Simulation summary

MACE-MPA-0 (machine-learned potential) predicts that tetragonal intermetallic TiTaRu2 [P4/mmm, #123] has a volume of 15.2 Å³ per atom. r2SCAN meta-GGA gives trigonal W3VS7Se [P3m1, #156] a density of states within about 0.4 eV of the Fermi level of 0.110 states/eV per atom, a spin polarisation near the Fermi level of -45.14 % and a largest spin moment on one atom of 0.997 μB. rigid-ion Morse (force field) predicts that cubic barium zirconium oxide [Pm-3m, #221] (+0.8% biaxial strain parallel to (110)) has a volume of 14.9 Å³ per atom. Experiment gives unstrained BaZrO3 (Pm-3m) a volume of 14.73 Å³/atom (diffraction). HSE06 hybrid DFT predicts that trigonal HfTiS4 (hafnium titanium sulfide) [P-3m1, #164] (+2% biaxial strain parallel to (0001)) has a calculated smallest direct gap of 0.965 eV. GW (G0W0 from LDA) predicts that cubic KPbBr3 (potassium lead tribromide) [Pm-3m, #221] (at 2 gigapascals) has a calculated band gap of 2.35 eV. GGA-PBE gives tetragonal intermetallic TiNiAl2 [I4/mmm, #139] (under uniaxial strain of +4.5% in the [001] direction) (remark: doubtful) a net magnetic moment of 0.30 μB per atom. GGA-PBE gives monoclinic Ga4B3P7 [Cm, #8] (under uniaxial strain of +1.5% in the [001] direction) a mean electron effective mass of 0.33 electron masses. GGA-PBE gives orthorhombic Ga2Al2P3As [Amm2, #38] (under uniaxial strain of +1.2% in the [010] direction) a volume of 21.7 Å³ per atom. GGA-PBEsol predicts that rhombohedral Pb2SeTe [R-3m, #166] (+1% biaxial strain parallel to (0001)) has an energy relative to the unstrained cell of 1.255 meV/atom and a mean in-plane stress, positive in tension of 0.665 GPa. GGA-PBEsol predicts that rhombohedral barium metatitanate (under uniaxial strain of +0.8% in the [0001] direction) has a lattice constant a of 5.653 Å, a lattice constant c of 7.011 Å, a density of 5.987 g/cm³, a mean distance to the nearest neighbour of 2.059 Å, a shortest distance from O to its first shell of neighbours of 1.879 Å and a longest distance from O to its first shell of neighbours of 1.879 Å. Experiment gives unstrained BaTiO3 (R3m) a = 5.657, c = 6.957 Å (diffraction). Experiment gives unstrained BaTiO3 (phase II) a density of 6.02 g/cm³ (calculated density, as from X-ray cell). PW91 predicts that ZrSi2-type hafnium digermanide has a density of states within about 0.2 eV of the Fermi level of 0.248 states/eV per atom. GGA-PBEsol gives orthorhombic TaNb5As2P4 [Imm2, #44] a formation energy of -0.96 eV per atom. PET-OMat-S (machine-learned potential) predicts that tetragonal Sr2WO4 (strontium tungsten oxide) [I4/mmm, #139] (remark: without LO-TO splitting) has a highest zone-center phonon frequency of 642 cm⁻¹. vdW-DF2 gives monoclinic Sc2TaNbO8 (scandium tantalum niobium oxide) [P2, #3] a mean electron effective mass of 1.89 electron masses. GLLB-SC predicts that hexagonal AlB2N3 [P63/mmc, #194] (at 6 gigapascals) has a mean electron effective mass of 0.64 electron masses. GFN1-xTB (tight binding) predicts that cubic SnSi3C4 [P-43m, #215] (biaxially strained by +1% in the (111) plane, cell otherwise fixed) (remark: doubtful) has a hole mass (harmonic mean over directions) of 1.093 m_e. DFT-LDA gives Mo2Se3Te [P3m1] (-0.5% biaxial strain in the (0001) plane) a hole mass (harmonic mean over directions) of 1.076 m_e. mBJ predicts that Li2TaNbO6 [R-3] has a mean electron effective mass of 0.80 electron masses. SCAN gives monoclinic CdMnSSe [Cm, #8] a hole mass (harmonic mean over directions) of 0.333 m_e and a largest spin moment on one atom of 4.426 μB. GLLB-SC gives monoclinic Ge3SiO8 [C2, #5] (biaxially strained by +2% in the (001) plane, cell otherwise fixed) a mean electron effective mass of 0.58 electron masses. PET-OMAD-S (machine-learned potential) predicts that InGaBi2 [P3m1] has a volume of 34.8 Å³ per atom. GGA-PBEsol predicts that tetragonal In3GaTe4 (indium gallium telluride) [I422, #97] (under uniaxial strain of -0.8% in the [001] direction) has a lattice constant a of 8.210 Å, a lattice constant c of 6.965 Å, a density of 6.540 g/cm³, a mean distance to the nearest neighbour of 2.984 Å, a shortest distance from Ga to its first shell of neighbours of 3.452 Å and a longest distance from Ga to its first shell of neighbours of 3.482 Å. GGA-PBEsol predicts that tetragonal HfGeO4 (hafnium germanate) [P4/nbm, #125] (remark: doubtful) has a hole mass (harmonic mean over directions) of 2.414 m_e, a shear modulus (Hill average) of 73.21 GPa, a Poisson's ratio (Hill average) of 0.365, a longitudinal speed of sound in a polycrystal of 6.346 km/s, a transverse speed of sound in a polycrystal of 2.926 km/s and an elastic Debye temperature of 452.6 K. GGA-PBE gives MnSnBi [Fmmm] (-2.25% biaxial strain in the (010) plane) a lattice constant a of 5.492 Å, a lattice constant b of 9.978 Å, a lattice constant c of 9.654 Å, a density of 9.607 g/cm³, a mean distance to the nearest neighbour of 2.876 Å and a shortest distance from Mn to its first shell of neighbours of 2.746 Å. GGA-PBE gives tetragonal intermetallic CoAl3 [P4/mmm, #123] a bulk modulus of 106 GPa. PBE+D3(BJ) predicts that hexagonal MoSSe [P-6m2, #187] (under +4.5% shear between [11-20] and [1-100]) has a calculated band gap of 0.67 eV. In the lab, MoSSe (P3m1) shows an optical gap of 1.78 eV (film, 1 layer, 0 K, photoluminescence of the neutral exciton). GGA-PBEsol gives rhombohedral GaN (gallium mononitride) [R-3m, #166] a volume of 11.9 Å³ per atom. Experiment gives GaN (P63mc) a volume of 11.52 Å³/atom (diffraction). MACE-MPA-0 (machine-learned potential) gives rhombohedral Mg2BiCl (magnesium bismuth chloride) [R3m, #160] (remark: without LO-TO splitting) a highest zone-center phonon frequency of 249 cm⁻¹. GGA-PBEsol predicts that rhombohedral Ba2PCl [R-3m, #166] (+1.5% biaxial strain parallel to (10-10)) (remark: doubtful) has a static dielectric constant of 17.6. HSE06+D4 gives an isolated sheet of Bi2Te3 (dibismuth tritelluride) (+1.5% in-plane biaxial strain) an electron affinity of 4.62 eV. vdW-DF-C09 predicts that Al3B5N8 [Imm2] (at 1.5 GPa) has a mean electron effective mass of 0.94 electron masses. MACE-MPA-0 (machine-learned potential) gives orthorhombic Pb2SbPO6 [Pmm2, #25] a lowest optical phonon at the zone centre (negative if imaginary) of -534.5 cm⁻¹.